Simulation summary

With PET-OMat-S (machine-learned potential), we obtain for orthorhombic BaCdMnO4 (space group No. 42) a volume of 13.8 Å³/atom.
With PET-OMAD-S+D3(BJ) (machine-learned potential), we obtain for C15H10O2 (space group P-1) (at 1.5 GPa) a volume of 8.2 Å³/atom. Experimentally, C15H10O2 (P-1) at ambient pressure has a volume of 9.78 Å³/atom (296 K, diffraction).
With GGA-PBEsol, we obtain for ZrTiPt10P2 (space group I4/mmm) a volume of 15.3 Å³/atom.
Calculations on trigonal BaOsSbO6 (space group No. 149) with GGA-PBEsol yield a volume of 15.5 Å³/atom.
With EAM (force field), we obtain for hexagonal close-packed V (remark: doubtful: it relaxed to a cell whose proportions differ from the given one's by over 8%) a volume of 15.4 Å³/atom. In the lab, V (Im-3m) shows a volume of 13.85 Å³/atom (300 K, diffraction).
With PBEsol+SOC, we obtain for PdGa (space group Pm-3m) a volume of 14.4 Å³/atom. Measurements on PdGa (P213) find a volume of 14.68 Å³/atom (295 K, diffraction).
With GGA-PBEsol, we obtain for orthorhombic HfNiSi2 (space group No. 31) a volume of 13.8 Å³/atom.
Calculations on orthorhombic Pb4Ge3Sn (space group No. 35) (biaxial ε∥ = +3%, (100) plane) with PET-OMat-S (machine-learned potential) (remark: doubtful: it relaxed to a cell whose proportions differ from the given one's by over 8%) yield a volume of 35.5 Å³/atom.
With rVV10, we obtain for monoclinic C6H8N2O2 (space group No. 14) a volume of 8.5 Å³/atom. Experimentally, it has a volume of 9.13 Å³/atom (100 K, diffraction).
With r²SCAN+SOC, we obtain for trigonal ScSn2N3 (space group No. 164) a volume of 13.2 Å³/atom.
With GGA-PBEsol, we obtain for rhombohedral Pb3Si13 (space group No. 160) (pressure: 6 GPa) a volume of 21.4 Å³/atom.
With GGA-PBEsol, we obtain for orthorhombic YScZr6Cu4 (space group No. 38) (remark: doubtful: it relaxed to a cell whose proportions differ from the given one's by over 8%) a volume of 19.2 Å³/atom.
Calculations on cubic Cr6IrRh (space group No. 200) (biaxial ε∥ = +1%, (001) plane) with r²SCAN yield a volume of 12.3 Å³/atom.
Calculations on orthorhombic C7H9N (space group No. 43) (pressure: 2 GPa) with HSE06+D3 yield a volume of 8.0 Å³/atom. As measured, C7H9N (Fdd2) at ambient pressure has a volume of 9.48 Å³/atom (120 K, diffraction).
With MS1, we obtain for MoN (space group Pm-3m) a volume of 11.4 Å³/atom. Experimentally, MoN (P63mc) has a volume of 10.01 Å³/atom (diffraction).
Calculations on tetragonal Cs2In2Bi2S (space group No. 139) with PET-MAD-S 1.6 (machine-learned potential) yield a volume of 39.2 Å³/atom.